DFT results

MgNiO2 (Fd-3m, #227) / DFT-PBE / density: 5.032 g/cm³ / mean distance to the nearest neighbour: 2.113 Å / lattice constant a: 8.468 Å / mean distance from the Mg site to its 6 nearest neighbours: 2.109 Å
MgNiClBr3, 2D slab / HSE03 / calculated band gap: 3.20 eV
SrTaP2I (Ima2) / DFT-PBE / calculated band gap: 0.00 eV
KNbS3 (R3m, #160) / mBJ / hole mass (harmonic mean over directions): 0.782 m_e
NiAs-type CrSe (P63/mmc) / DFT-r2SCAN (remark: not the ground state) / calculated band gap: 0.00 eV
MgSn2Zn3Se6 (P31m) / DFT-HSE06 / calculated band gap: 0.77 eV
Ba2YInSe5 (Cmc21), +4.5% biaxial strain in the (001) plane, other dimensions held / PBE0@PBE / calculated band gap: 2.47 eV; vs expt.: unstrained Ba2YInSe5 (Cmc21): band gap = 2.31 eV (powder, diffuse reflectance)
8H-SiC (P63mc), -3% uniaxial strain along [0001] / DFT-r2SCAN / volume: 10.1 Å³/atom; vs expt.: unstrained SiC (8-layer polytype, P63mc): volume = 10.34 Å³/atom (diffraction)
S (Pbam), +2% uniaxial strain along [001], other dimensions held / PBE+D3(BJ) (remark: doubtful) / energy relative to the unstrained cell: 5.512 meV/atom
ordered AlSe0.75S0.25 (P3m1, #156), +0.8% biaxial strain in the (0001) plane / r2SCAN+D3(BJ) / strain normal to the (0001) plane: -0.417 %
AgAu2In3 (P3m1, #156) / DFT-PBEsol / volume: 20.7 Å³/atom
MgGeN2 (P3m1), on the lattice of MgSiN2 / DFT-PBE / mean distance to the nearest neighbour: 1.842 Å / mean distance from the Ge site to its first shell of neighbours: 1.742 Å